DFT results

antiperovskite Ba3SnO in Pm-3m, at 6 GPa
functional: r2SCAN
lattice constant a: 5.261 Å
density: 6.233 g/cm³
mean distance to the nearest neighbour: 2.849 Å
shortest distance from Sn to its first shell of neighbours: 3.720 Å
longest distance from Sn to its first shell of neighbours: 3.720 Å
change in volume: -10.85 %
measured: Ba3SnO (antiperovskite, Pm-3m) at ambient pressure: a = 5.448 Å

ordered Sc0.4In0.4Ga0.2N in R-3m
functional: HSE06
lattice constant a: 3.197 Å
lattice constant c: 38.51 Å
density: 6.711 g/cm³
mean distance to the nearest neighbour: 2.237 Å

BFe2 in I4/mcm, -1.2% equibiaxial strain in (001)
functional: PBEsol
lattice constant a: 4.928 Å
lattice constant c: 4.192 Å
density: 7.994 g/cm³
mean distance to the nearest neighbour: 2.110 Å
shortest distance from B to its first shell of neighbours: 2.096 Å
longest distance from B to its first shell of neighbours: 2.117 Å
measured: unstrained BFe2 (I4/mcm): density = 7.43 g/cm³; unstrained BFe2 (tetragonal I4/mcm): a = 5.109, c = 4.249 Å (0 K)

Mo3S8V in Pmm2
functional: r2SCAN+rVV10
lattice constant a: 3.174 Å
lattice constant b: 12.22 Å
lattice constant c: 5.505 Å
density: 4.632 g/cm³
mean distance to the nearest neighbour: 2.380 Å

CuPd2Pt3 in P-3m1, at a pressure of 3 GPa
functional: r2SCAN
lattice constant a: 2.732 Å
lattice constant c: 13.41 Å
density: 16.50 g/cm³
mean distance to the nearest neighbour: 2.675 Å

AuLaPdSn2 in P4/nmm, uniaxial [110] strain of +0.75%
functional: r2SCAN
lattice constant a: 4.678 Å
lattice constant c: 10.76 Å
density: 9.588 g/cm³
mean distance to the nearest neighbour: 2.821 Å
shortest distance from Pd to its first shell of neighbours: 2.587 Å
longest distance from Pd to its first shell of neighbours: 2.675 Å

C49 Si2Zr, uniaxial [100] strain of +1.5%
functional: r2SCAN
lattice constant a: 3.743 Å
lattice constant b: 14.80 Å
lattice constant c: 3.654 Å
density: 4.836 g/cm³
mean distance to the nearest neighbour: 2.580 Å
shortest distance from Zr to its first shell of neighbours: 2.733 Å
measured: Si2Zr (Cmcm): a = 3.72, b = 14.76, c = 3.67 Å (diffraction, on the paper's own axes); unstrained Si2Zr (Cmcm): density = 4.9 g/cm³ (theoretical density)

S2SeZn3 in P-4m2
functional: HSE06
lattice constant a: 3.887 Å
lattice constant c: 16.48 Å
density: 4.525 g/cm³
mean distance to the nearest neighbour: 2.373 Å

ordered GeSe0.25Te0.75 in Pmc2_1, +1.5% equibiaxial strain in (001)
functional: r2SCAN+rVV10
lattice constant a: 8.374 Å
lattice constant b: 4.312 Å
lattice constant c: 12.02 Å
density: 5.758 g/cm³
mean distance to the nearest neighbour: 2.696 Å
shortest distance from Se to its first shell of neighbours: 2.558 Å

AlCrMn in I4mm
functional: r2SCAN
lattice constant a: 2.841 Å
lattice constant c: 8.734 Å
density: 6.309 g/cm³
mean distance to the nearest neighbour: 2.407 Å

Pb3CdSe4 in Amm2, at 2 GPa
functional: r2SCAN+rVV10
lattice constant a: 8.636 Å
lattice constant b: 4.100 Å
lattice constant c: 11.83 Å
density: 8.321 g/cm³
mean distance to the nearest neighbour: 2.794 Å
shortest distance from Se to its first shell of neighbours: 2.664 Å

RhSb2 in P21/c, -2.4% uniaxial strain along [100]
functional: r2SCAN
lattice constant a: 6.497 Å
lattice constant b: 6.633 Å
lattice constant c: 6.725 Å
density: 8.752 g/cm³
mean distance to the nearest neighbour: 2.620 Å
shortest distance from Sb to its first shell of neighbours: 2.599 Å
measured: RhSb2 (P21/c): a = 6.616, b = 6.56, c = 6.686 Å (powder, on the paper's own axes); unstrained RhSb2 (P21/c): density = 8.89 g/cm³ (X-ray)